{"formula": "NaCl-type yttrium monotelluride", "expt.": "volume = 28.30 Å³/atom (diffraction)", "xc": "GGA-PBE", "V/N [Å^3/atom]": 29.3}
{"formula": "LiAuF6", "sg": "R-3", "xc": "r²SCAN", "mass density [g/cm^3]": 5.44, "energy relative to competing phases [meV atom⁻¹]": -121, "E_coh [eV/atom]": 2.92}
{"formula": "rhombohedral Rb₂B₂As₂O₇", "sg": "R3̄m, no. 166", "xc": "r²SCAN", "theoretical energy band gap [eV]": 4.64}
{"formula": "trigonal scandium telluride ScTe₂", "sg": "P3̄m1, no. 164", "xc": "r2SCAN+D4", "V/N [Å^3/atom]": 30.5}